Calculated properties

crystal & symmetry & case & method & result & experimental value \\
\hline
In$_{3}$Ga$_{5}$N$_{4}$As$_{4}$ & P3m1, #156 & ε_[1-100] = +0.75%, uniaxial & GGA-PBE & lattice constant a 3.771 Å; c 25.10 Å; crystal density 5.665 g/cm3; mean nearest-neighbour distance 2.232 Å; d$_{min}$(In–first shell) 2.170 Å; largest In–ligand distance in the first coordination shell 2.618 Å & - \\
WMo3S8 & Pmm2 & +1.6% biaxial strain in the (001) plane & PBE+D3(BJ) & lattice constant a 3.200 Å; cell parameter along the b axis 12.28 Å; c 5.433 Å; crystal density 5.665 g/cm3; mean nearest-neighbour distance 2.397 Å; d$_{min}$(Mo–first shell) 2.396 Å & - \\
ordered GaTe$_{0.75}$S$_{0.25}$ & P3m1, #156 & under biaxial strain of -1% in the (0001) plane & PBE+D3(BJ) & lattice constant a 3.934 Å; c 16.35 Å; crystal density 5.258 g/cm3; mean nearest-neighbour distance 2.516 Å; d$_{min}$(Te–first shell) 2.637 Å; largest Te–ligand distance in the first coordination shell 2.643 Å & - \\
K$_{2}$Na$_{2}$V$_{2}$O$_{5}$ & P2$_{1}$/c, #14 & - & PBE+U & lattice constant a 6.404 Å; cell parameter along the b axis 6.119 Å; c 9.600 Å; lattice angle β of the conventional cell 103.2 ° & - \\
TaVCrC & P-3m1 & at 12 GPa & LDA & lattice constant a 2.900 Å; c 12.37 Å; crystal density 10.91 g/cm3; mean nearest-neighbour distance 2.163 Å; d$_{min}$(Ta–first shell) 2.134 Å; largest Ta–ligand distance in the first coordination shell 2.134 Å & - \\
ordered Cd₀.₅Hg₀.₅Se₀.₂₅S₀.₂₅Te₀.₅ & Pmm2 & -1.5% biaxial strain in the (010) plane & GGA-PBEsol & lattice constant a 4.350 Å; cell parameter along the b axis 8.991 Å; c 6.114 Å; crystal density 6.890 g/cm3; mean nearest-neighbour distance 2.629 Å; d$_{min}$(Se–first shell) 2.630 Å & - \\
Hf$_{4}$CP$_{4}$ & I4/mmm, #139 & - & GGA-PBEsol & lattice constant a 4.534 Å; c 20.23 Å; crystal density 6.786 g/cm3; mean nearest-neighbour distance 2.419 Å & - \\
Ca$_{2}$PI & R-3m, #166 & ε_[11-20] = -1.2%, uniaxial & GGA-PBE & lattice constant a 4.305 Å; c 22.52 Å; crystal density 3.305 g/cm3; mean nearest-neighbour distance 2.985 Å; d$_{min}$(Ca–first shell) 2.847 Å; largest Ca–ligand distance in the first coordination shell 2.863 Å & unstrained Ca2PI (R-3m): a = 4.31, c = 22.19 Å (diffraction) \\
ordered Sb$_{2}$Te$_{1.5}$Se$_{1.5}$ & Cm, #8 & - & LDA & lattice constant a 19.42 Å; cell parameter along the b axis 4.129 Å; c 7.120 Å; crystal density 6.502 g/cm3; mean nearest-neighbour distance 2.865 Å; lattice angle β of the conventional cell 98.06 ° & - \\
SbVSe$_{4}$ & - & nanosheet, uniaxially strained in-plane by +0.8%, normal to a shortest lattice vector & GGA-PBEsol & lattice constant a 3.506 Å; cell parameter along the b axis 6.680 Å; mean nearest-neighbour distance 2.518 Å; separation of the outermost nuclei along the surface normal 3.083 Å; d$_{min}$(Sb–first shell) 2.730 Å; largest Sb–ligand distance in the first coordination shell 2.739 Å & - \\
TiMoS$_{3}$ & P2$_{1}$/m, #11 & - & GGA-PBEsol & lattice constant a 6.018 Å; cell parameter along the b axis 3.219 Å; c 8.648 Å; crystal density 4.932 g/cm3; mean nearest-neighbour distance 2.382 Å; lattice angle β of the conventional cell 105.3 ° & - \\
LaYAl$_{2}$O$_{6}$ & I-42m, #121 & under biaxial strain of -3.6% in the (001) plane & GGA-PBEsol & lattice constant a 5.073 Å; c 7.766 Å; crystal density 6.278 g/cm3; mean nearest-neighbour distance 1.971 Å; d$_{min}$(La–first shell) 2.488 Å; largest La–ligand distance in the first coordination shell 2.845 Å & - \\